Calculated properties

r2SCAN+U predicts that $\mathrm{V_{O}}$[0] in monoclinic SrNiP$_2$O$_7$ in P2$_1$/c, No. 14 (site 4e at 0.32 0.12 0.55, O-rich) has a change of net moment of 0.0 μB.

r2SCAN with HSE06 band edges gives H vacancy in LaHPo in P-6m2 an emission width at 300 K (hole capture at charge 0) of 0.22 eV.

r2SCAN+rVV10 gives rhombohedral TlTbSe$_2$(0001) surface in R$\bar{3}$m, No. 166 (terminated by half a plane of Tl, with Se beneath) (remark: 4f levels left out) a calculated gap at face of 1.41 eV.

r2SCAN predicts that the (011) surface of Gd2Cu(SO4)2(TeO3)2 in P-1 (ending in half a plane of O over O, half a plane of S, O, half a plane of O and Gd) has a tensile surface stress averaged over directions of 0.4 N/m.

HSE06 gives the ($\mathrm{N_{O}}$–$\mathrm{N_{O}}$) defect complex in hexagonal lanthanum oxide (remark: N_O–N_O(+4) may not be converged; the host may rearrange around N_O(+2); a level of N_O–N_O may be missing) a binding energy (positive if they attract) (N_O(+2) + N_O(+2) → N_O–N_O(+4)) of 3.74 eV.

r2SCAN with HSE06 band edges gives $\mathrm{H_{i}}$ in gamma-yttrium disilicate (in the growth that favours it most) a formation energy with Fermi level at valence band top (charge +1) of -1.97 eV, a formation energy with Fermi level at valence band top (charge 0) of 3.19 eV and a formation energy with Fermi level at valence band top (charge -1) of 6.50 eV.

r2SCAN gives the ($\mathrm{H_{i}}$–$\mathrm{V_{O}}$) defect complex in tetragonal hafnium silicate in I4$_1$/amd, No. 141 (remark: the atom fills the vacancy) a metastable transition level above valence band (+2/+1) of -0.28 eV and a metastable transition level above valence band (+1/0) of 5.10 eV.

r2SCAN+rVV10 with HSE06 band edges gives $\mathrm{Te_{As}}$ in monoclinic Ba$_3$As$_{14}$ in P2$_1$/c, No. 14 (site 4e at 0.39 0.56 0.82, in the growth that favours it most) a formation energy with Fermi level in mid gap of 1.34 eV.

r2SCAN with HSE06 band edges predicts that N on O's site in TiSiO4 in F-43m has a zero phonon line (hole capture at charge -1) of 3.04 eV, a relaxation energy (hole capture at charge -1) of 1.05 eV, a mean phonon energy (hole capture at charge -1) of 98 meV, a lower bound on the Huang Rhys factor (hole capture at charge -1) of 10.8, a classical barrier to nonradiative capture (hole capture at charge -1) of 0.93 eV and an emission peak if radiative (hole capture at charge -1) of 1.98 eV.

r2SCAN predicts that orthorhombic Hf$_3$AlN(010) surface in Cmcm, No. 63 (terminated by half a plane of Al, with 2 Hf beneath) has an outer atoms move out from slab middle (Al) of 0.01 Å.

HSE06 gives monoclinic TiSnO$_3$(011) surface in P2$_1$/m, No. 11 (Sn-terminated, with O beneath, from the bulk band edges) an ionization energy of 5.87 eV.

r2SCAN with HSE06 band edges gives $\mathrm{K_{Ba}}$ in orthorhombic BaSi$_6$ON$_8$ in Imm2, No. 44 (remark: further charges may be stable) a unpaired electrons (charge 0) of 1 and a unpaired electrons (charge -1) of 0.00.

r2SCAN predicts that high-pressure clinoenstatite (magnesium metasilicate) has a volume of 10.1 Å³/atom. Experiment gives MgSiO3 (Pbca) a volume of 10.39 Å³/atom (diffraction).

r2SCAN+rVV10 with HSE06 band edges predicts that Sn vacancy in Cd2SnSiAs4 in I-4 (remark: further charges may be stable) has a transition level above valence band (+2/0) of 0.29 eV and a transition level below conduction band (+2/0) of 0.62 eV.

r2SCAN predicts that rhombohedral Ba$_4$HfRu$_3$O$_{12}$(10$\bar{1}$1) surface in R$\bar{3}$m, No. 166 (terminated by half a plane of Hf, with Ba beneath) has a surface energy of 1.34 J/m2.

r2SCAN with HSE06 band edges gives Cu on Mg's site in MgCN2 in R-3m an emission width at 300 K (electron capture at charge 0) of 0.65 eV.